Simulation summary

Within vdW-DF-C09, neutral F in an interstitial position in PbHCl (P63/mmc) (24-atom cell) is found to have an electronic density of states near the Fermi level (within about 0.4 eV) of 0.127 states/eV per atom.

Within hybrid DFT (HSE06), B1 PbSe (1 1 0) (11.0 Å film) is found to have an ionization potential of 4.80 eV.

Within MACE-MPA-0 (machine-learned potential), InGaSc2Al4O12 (P-1) is found to have a ΔHf of -2.78 eV per atom.

Experimentally, NaBiS2 (alloy, Fm-3m) has a band gap of 1.4 eV (nanostructure, optical absorption). A neutral Na vacancy in NaBiS2 (R-3m) (28-atom cell) was studied in HSE06+D3(BJ), where its theoretical widest band gap in the vicinity of the Fermi level equals 1.860 eV, its theoretical electronic gap between occupied and empty levels equals 0.178 eV, its net magnetic moment of the simulation cell (spin only) equals 1 Bohr magnetons and its maximum local spin moment equals 0.048 Bohr magnetons.

Within revPBE+D3(BJ), the (11-20) surface of Cd2AsCl (P3m1) (8.9 Å film) is found to have a CBM depth below vacuum of 4.20 eV.

A 2D sheet of CdH2O2 was studied in DFT-PBEsol, where its ionization potential equals 4.28 eV.

BaCuF4 (0 1 0) (Cmc21) (14.3 Å film) was studied in DFT-PBEsol, where its vacuum work function equals 5.86 eV.

Rh2P (1 1 1) (Fm-3m) (15.8 Å film) was studied in DFT-PBE, where its electronic density of states near the Fermi level (within about 0.2 eV) equals 0.378 states/eV per atom.